Simulation summary

compound	symmetry	system	method	remark	result	observed
L12 Fe₃Ge	-	+1.6% (001) biaxial strain, out-of-plane dimension fixed	HSE06 hybrid DFT	-	frequency of the lowest Γ-point optical mode (negative values denote imaginary frequencies) 180.8 cm-1	-
Sc₂InSe	R3m	-	GGA-PBEsol	-	mean density of states in a window of roughly ±0.2 eV centred on E_F 0.640 states/eV per atom; mean magnitude of the group velocity on the Fermi surface 3.382 10⁵ m/s; modulus of rigidity (Hill average) 40.00 GPa; isotropic Young's modulus in the Voigt–Reuss–Hill (VRH) scheme 101.7 GPa; elastic stiffness c11 114.5 GPa; elastic stiffness c12 44.26 GPa	-
Au2Ag	I4/mmm	-	HSE06 hybrid DFT	-	theoretical band gap 0.0 eV	-
ordered Si₀.₅Ge₀.₅	C2/c	-	HSE06 hybrid DFT	-	mean interatomic distance between germanium and its 4 nearest neighbouring atoms 2.430 Å	-
Na2La2Se3S	Cm	-	r2SCAN meta-GGA	-	ρ_calc 4.421 g cm⁻³; average nearest-neighbor distance 2.983 Å; cell parameter a 13.91 Å; unit cell dimension b 4.334 Å; unit-cell parameter c 7.508 Å; conventional unit-cell parameter β 100.4 °	-
MoTiAl₂	P4/mmm	-	TM	-	mean atomic volume 15 Å^3/atom	-
ScBiV₂O₈	I4̄m2	-	DFT-LDA	-	harmonic mean of the directional hole effective masses 1.075 m_0; mixing enthalpy with respect to I41/amd BiVO₄ and I41/amd ScVO₄ 37.35 meV/atom	-
indium(III) phosphide (InP)	-	applied [110]–[001] shear of +2.4%	WC	-	theoretical band gap 0.4 eV	unstrained InP (F-43m): band gap = 1.34 eV (298 K)
Nb₅Mn	Cmmm	-	r2SCAN meta-GGA	without LO-TO splitting	highest Γ-point phonon frequency 252 cm-1	-
perovskite bismuth indate	Pna2₁	(010) plane strained biaxially by +1.5%	r2SCAN meta-GGA	-	mean atomic volume 14 Å^3/atom	unstrained BiInO3 (Pna21): volume = 13.99 Å³/atom (diffraction)
HfZrSe₃Te	P3m1	-	r2SCAN meta-GGA	-	mean density of states in a window of roughly ±0.2 eV centred on E_F 0.138 states/eV per atom	-
TaNi₅	P6̄2m	[0001] axis strained uniaxially by -4.5%	r2SCAN meta-GGA	doubtful: the average over energy may be far from the value at the Fermi level itself, and can even change the other way	mean density of states in a window of roughly ±0.2 eV centred on E_F 0.723 states/eV per atom	-
Pt₂B	Fm3̄m	-	HSE06 hybrid DFT	doubtful: it includes the strain energy of another functional's geometry	E_form -0.3 eV atom⁻¹	-
ZrWAlC	P3̄m1	-	GGA-PBEsol	-	mean density of states in a window of roughly ±0.2 eV centred on E_F 0.365 states/eV per atom; modulus of rigidity (Hill average) 111.0 GPa; isotropic Young's modulus in the Voigt–Reuss–Hill (VRH) scheme 273.5 GPa; elastic stiffness c11 300.8 GPa; elastic stiffness c12 84.99 GPa; elastic stiffness c13 119.5 GPa	-
RbAg₂H₃	Immm	-	r2SCAN+D4	-	electron band mass 0.22 m_0	-
ordered Sr₀.₈Ba₀.₂Te	I4/mmm	-	GGA-PBEsol	-	mean atomic volume 37 Å^3/atom	-
GaAl3As2PSb	Cm	-	HSE06 hybrid DFT	-	E_form -0.5 eV atom⁻¹	-
δ-AuSn	P63/mmc	-	r2SCAN meta-GGA	-	mean density of states in a window of roughly ±0.2 eV centred on E_F 0.311 states/eV per atom; mean magnitude of the group velocity on the Fermi surface 11.87 10⁵ m/s	-
CsK₂InCl₆	R3	(0001) plane strained biaxially by +1%	r2SCAN meta-GGA	without LO-TO splitting	highest Γ-point phonon frequency 265 cm-1	-
Ge₇C	Amm2	(001) plane strained biaxially by +0.8%	GGA-PBEsol	-	mean density of states in a window of roughly ±0.2 eV centred on E_F 0.142 states/eV per atom; total energy per atom referenced to zero strain 0.992 meV/atom; avg. in-plane stress (+ = tension) 0.988 GPa	-
ordered ZnS₀.₈Te₀.₂	P3m1	[11̄00] axis strained uniaxially by -1%	HSE06 hybrid DFT	-	mean atomic volume 22 Å^3/atom	-
cadmium metatantalate (CdTa₂O₆)	Imm2	-	MACE-MPA-0 (machine-learned potential)	-	mean atomic volume 13 Å^3/atom	-
CrAlS₃	Cmc2₁	in the unit cell of CrAlSe₃	DFT-LDA	-	net spin moment 0.6 μB per atom	-
ZrIr2As2	I4/mmm	-	HSE06 hybrid DFT	-	mean atomic volume 17 Å^3/atom	-